Calculated properties

According to RPBE, half-Heusler BiPtLu has a volume per atom of 25 Å3/atom.
At the LDA level, tetragonal Mn2B (space group I4/mcm) shows a cell parameter a of 4.972 Å and a c lattice constant of 4.027 Å. When Mn2B (I4/mcm) is measured, a = 5.15, c = 4.21 Å (CuAl2 type (C16)).
According to rVV10, α-Mo3Bi2O12 (remark: it relaxed far from the starting structure) has an E_form of -2.0 eV/atom.
According to RPBE, YB4 (space group P4/mbm) has a volume per atom of 10 Å3/atom. When it is measured, the volume is 10.16 Å³/atom (diffraction).
According to HSE06+D3, CdCl2-type NiI2 has a cell parameter a of 3.895 Å and a c lattice constant of 19.294 Å. When it is measured, a = 3.892 Å (CdCl2 type).
According to BLYP, cubic NaClO3 has a stiffness matrix element C33 of 39.6 GPa, a stiffness matrix element C44 of 11.3 GPa and a stiffness matrix element C66 of 11.3 GPa. In experiments on it, the C44 is 11.73 GPa (single crystal, 299 K).
At the BEEF-vdW, with its ensemble's spread level, Be2SiO4 (space group R-3) shows an E_form of -2.8 eV/atom. As measured, it has a formation enthalpy of -2144.3 kJ/mol (298 K).
At the RPBE level, NbBiO4 (space group Pnna) shows a total (electronic + ionic) dielectric constant of 42. Experiment gives NbBiO4 (Pnna) a static permittivity of 41.5 (ceramic, microwave, with 0.4 wt% B2O3 sintering aid, sintered 960 C).